First-principles data

Crystal  Space group  Case  Method  Remark  Result  expt.
AlB3N4  No. 215  neutral Al vacancy, 64 atoms per supercell  RS-DDH  doubtful  calculated widest band gap in the vicinity of the Fermi level 2.581 eV  -
keatite (SiO2)  No. 96  -  DFT-HSE06  -  calculated widest band gap in the vicinity of the Fermi level 7.557 eV; calculated electronic gap between occupied and empty levels 7.557 eV  SiO2 (α-quartz, P3121): band gap 8.9 eV
MgSnZn2O4  Pmm2  neutral Sn vacancy, 32-atom cell  MGGAC  -  calculated widest band gap in the vicinity of the Fermi level 1.181 eV; calculated electronic gap between occupied and empty levels 0.000 eV  -
VGaO4  No. 63  -  HSE12s  -  calculated widest band gap in the vicinity of the Fermi level 5.347 eV; calculated electronic gap between occupied and empty levels 5.347 eV  -
AcKCl4  No. 123  -  HISS  -  calculated widest band gap in the vicinity of the Fermi level 6.444 eV; calculated electronic gap between occupied and empty levels 6.444 eV; modulus of rigidity (Hill average) 13.69 GPa; aggregate Young's modulus Y (VRH) 35.29 GPa; elastic stiffness constant C11 59.08 GPa; elastic stiffness constant C12 27.91 GPa  -
SnAlO3  No. 162  substitutional Zn impurity at the Al site, 1/6 substitution  DD-r2SCANH  -  calculated widest band gap in the vicinity of the Fermi level 3.317 eV; calculated electronic gap between occupied and empty levels 0.000 eV; total spin magnetic moment of the cell 1 μB; largest atomic spin magnetic moment 0.108 μB  -
Al7Cd2GeAs8S2  No. 8  far configuration  HSEsol  doubtful: the moment doesn't fit the electron count, so bands are partly filled on this k-mesh  calculated widest band gap in the vicinity of the Fermi level 0.981 eV; calculated electronic gap between occupied and empty levels 0.000 eV; total spin magnetic moment of the cell 1 μB; largest atomic spin magnetic moment 0.117 μB  -
Al2B5N7  No. 5  -  DD-r2SCANH  -  calculated widest band gap in the vicinity of the Fermi level 5.854 eV; calculated electronic gap between occupied and empty levels 5.854 eV  -
TaCa2Na3O6  No. 70  neutral Ca vacancy, 24 atoms per supercell  DFT-HSE06  -  calculated widest band gap in the vicinity of the Fermi level 3.446 eV; calculated electronic gap between occupied and empty levels 1.582 eV; total spin magnetic moment of the cell 2 μB; largest atomic spin magnetic moment 0.569 μB  -
ZnMg3Si2O8  No. 166  substitutional S impurity at the O site (3-fold site), 1/16 substitution  DFT-PBEsol  -  calculated widest band gap in the vicinity of the Fermi level 1.985 eV; calculated electronic gap between occupied and empty levels 1.985 eV  -
V2HfO7  No. 205  substitutional C impurity at the O site (next to 2 V), 1/28 substitution  r2SCAN+D3(BJ)-ATM  -  calculated widest band gap in the vicinity of the Fermi level 1.717 eV; calculated electronic gap between occupied and empty levels 1.717 eV  -
NbOCl2Br  No. 5  neutral O vacancy, 30 atoms per supercell  r2SCAN+D3(BJ)  -  calculated widest band gap in the vicinity of the Fermi level 2.039 eV; calculated electronic gap between occupied and empty levels 0.026 eV  -
Al5GaAs2Sb4  No. 156  substitutional Zn impurity at the Ga site, 1/4 substitution  DFT-r2SCAN  doubtful: the moment doesn't fit the electron count, so bands are partly filled on this k-mesh  calculated widest band gap in the vicinity of the Fermi level 0.389 eV; calculated electronic gap between occupied and empty levels 0.000 eV  -
AlGdO3 perovskite  No. 62  substitutional As impurity at the Al site, 1/8 substitution  DFT-HSE06  doubtful  calculated widest band gap in the vicinity of the Fermi level 4.560 eV  undoped AlGdO3 (Pnma): optical gap 7.08 eV (host exciton energy)
Zn4Cd3Te7  No. 160  substitutional Ga impurity at the Zn site (site 4 of 4), 8.33% Ga doping  DFT-r2SCAN  doubtful: the k-mesh, or the interpolation on it, may be too coarse  calculated widest band gap in the vicinity of the Fermi level 0.722 eV  -
α-AlNaH4  -  -  DFT-HSE06  -  calculated widest band gap in the vicinity of the Fermi level 5.804 eV; calculated electronic gap between occupied and empty levels 5.804 eV  -
K3WO3F3  R3  S substituting for O, 1 in 9  r2SCAN+D3(BJ)  -  calculated widest band gap in the vicinity of the Fermi level 3.423 eV; calculated electronic gap between occupied and empty levels 3.423 eV  undoped K3WO3F3 (phase not stated): band gap 4.3 eV (single crystal, inter-band transition energy)
hexagonal Y2O3  No. 164  -  DFT (LDA)  -  calculated widest band gap in the vicinity of the Fermi level 4.067 eV; calculated electronic gap between occupied and empty levels 4.067 eV  Y2O3 (Ia-3): band gap 5.6 eV (approximate value)
double perovskite La2MgGeO6  -  substitutional Bi impurity at the Ge site, 1/7 substitution  WC  -  calculated widest band gap in the vicinity of the Fermi level 1.980 eV; calculated electronic gap between occupied and empty levels 0.297 eV  -
Pb6SeTe5  Pmmm  -  SCAN+rVV10  -  calculated widest band gap in the vicinity of the Fermi level 0.629 eV; calculated electronic gap between occupied and empty levels 0.629 eV  -
Bi2Ba4O  No. 11  neutral H interstitial, 28 atoms per supercell  DFT-HSE06  -  calculated widest band gap in the vicinity of the Fermi level 1.033 eV; calculated electronic gap between occupied and empty levels 0.000 eV  -
Al7InAs7Sb  No. 8  neutral Al antisite on the As site (site 1 of 7), 48 atoms per supercell  DFT-HSE06  doubtful: the moment doesn't fit the electron count, so bands are partly filled on this k-mesh  calculated widest band gap in the vicinity of the Fermi level 0.653 eV; calculated electronic gap between occupied and empty levels 0.000 eV; total spin magnetic moment of the cell 1 μB; largest atomic spin magnetic moment 0.155 μB  -
β-HgB4O7  -  substitutional Si impurity at the B site (site 2 of 2), 1/16 substitution  BLYP  -  calculated widest band gap in the vicinity of the Fermi level 4.067 eV; calculated electronic gap between occupied and empty levels 0.000 eV  -
MgRb3H5  No. 140  substitutional Bi impurity at the Mg site, 1/4 substitution  r2SCAN+D4  -  calculated widest band gap in the vicinity of the Fermi level 1.092 eV; calculated electronic gap between occupied and empty levels 1.092 eV  -